How well do first-principles methods describe KFeP2O7 (P21/c)?

Volume
- calculated, r2SCAN+U: 13.29 Å³/atom
- measured: 13.10 Å³/atom (diffraction)